r2SCAN predicts that tetragonal ZrSiTe [P4/nmm, No. 129] (remark: doubtful: it includes the strain energy of another functional's geometry) has a formation energy of -0.86 eV/atom.
PBE0@PBE gives a nanosheet of Janus SnSSe (4-layer-thick film) (remark: doubtful) an electron affinity of 4.55 eV.
PBEsol predicts that neutral B in an interstitial position in hexagonal V2N (simulation box of 27 atoms) has a largest shift of a host atom of 0.108 Å.
PBE+U gives stannite-type Cu2CoSnS4 a largest spin moment on one atom of 2.578 μB.
PBE predicts that a substitutional Sc atom in cubic Ti [Fm-3m, No. 225] (substitution level 1/27) has a density of states within about 0.4 eV of the Fermi level of 1.693 states/eV per atom.
PBEsol gives In substituting for Si in Ge3Si3N8 [P-6] (1 in 6) a lattice constant a of 7.973 Å, a lattice constant c of 3.041 Å, a mean distance from the doped site to its 4 nearest neighbours of 2.031 Å and a change in volume per atom of 4.956 %.
PBEsol+D3(BJ) predicts that a nanosheet of rhombohedral BiSbSeTe2 [R3m, No. 160] (2-layer-thick film) (remark: doubtful) has an ionization potential of 4.93 eV.
SevenNet-l3i5 (machine-learned potential) gives the (10-10) surface plane of α-Co (10.8 Å thick film) a surface energy of 2.12 J/m2. In the lab, Co (β (HCP), P63/mmc) shows a mean surface energy of 2.1 J/m².
PBE+D3(BJ) gives a neutral Se vacancy in trigonal ordered SnSSe0.5Te0.5 [P3m1, No. 156] (24-atom supercell, elemental reference states) a formation energy of 1.44 eV.
PBE+D3 predicts that a nanosheet of rhombohedral CdI2 [R-3m, No. 166] (2-layer-thick film) has an ionization potential of 6.28 eV.
r2SCAN+D3(BJ) gives the (100) surface plane of tetragonal GaSb [I-4m2, No. 119] (8.2 Å thick film) (remark: doubtful: it includes the strain energy of another functional's geometry) a surface energy of 0.63 J/m2.
PBEsol predicts that cubic Nb [Im-3m, No. 229] has a volume of 17.4 Å³/atom. In experiments on it, the volume is 18.56 Å³/atom (diffraction).